Compound, Symmetry, System, Theory, Result, expt.
As2Rh2Tl, "P4/nmm, tetragonal", -, r2SCAN, B_0 73 GPa, -
BiCl2O2Y, "P4mm, tetragonal", -, r2SCAN, enthalpy of formation -2.42 eV atom⁻¹, -
V2W, I4/mmm, (103) surface, r2SCAN, surface energy 2.94 J/m², -
GeSi2O6, Pbcn, "(100) surface, against: GaAs", r²SCAN+rVV10, semilocal ionization energy 9.29 eV; semi-local DFT electron affinity (EA) 4.51 eV; semilocal CBO vs. GaAs -0.42 eV; hole barrier ΔE_v from GaAs with a semi-local functional 4.17 eV; limiting barrier height for carriers from GaAs without a hybrid functional -0.42 eV, -
HgIr2Se4, P2/m, (001) surface, r2SCAN, surface energy 0.15 J/m², -
AlMg2Rh4V, "Fd-3m, cubic", -, PBEsol, mean atomic volume 13.7 Å3/atom, -
KTe3YZn, "Cmcm, orthorhombic", -, HSE06, computed smallest valence-to-conduction band separation at the same k-point 2.14 eV, -
CuCdAlTe3, Cm, (010) surface, r²SCAN+rVV10, E_vac − E_VBM 5.08 eV, -
BaMg15Te32Zn16, "F222, orthorhombic", -, HSEsol, mean atomic volume 31.0 Å3/atom, -
half-Heusler NiSnZr, "F-43m, cubic", -, HSE06, computed VBM–CBM gap 0.59 eV, "band gap = 0.5 eV (half-Heusler, single crystal, angle-resolved photoemission spectroscopy)"
Ba2IrNiO6, "P-6m2, hexagonal", -, r²SCAN+U, enthalpy of formation -1.98 eV atom⁻¹, -
Zr13N15, C2/m, interstitial Fe, r2SCAN, binding energy E_b of one inserted Fe atom -0.19 eV; relaxation volume of one Fe interstitial -4.2 Å^3; ΔM_tot of the cell on adding one Fe atom 3.6 Bohr magnetons, -
Ta4C3Sb2, P-3m1, -, r2SCAN, ρ_calc 11.55 g/cm3; energy above the lowest-energy combination of other phases 73 meV/atom; cohesive energy 7.12 eV atom⁻¹; Fermi-level density of states 0.40 per eV per atom, -
ordered ZrVGe0.75Si0.25, "Pm, monoclinic", -, r2SCAN, enthalpy of formation -0.74 eV atom⁻¹, -
NiPd2Si3, "Pnma, orthorhombic", "neutral Ni vacancy (V_Ni), at the Ni-rich extreme", r2SCAN, formation energy E_f 1.80 eV, -
Li2Ni2O12S3, "Cc, monoclinic", -, r²SCAN+U, enthalpy of formation -1.73 eV atom⁻¹, -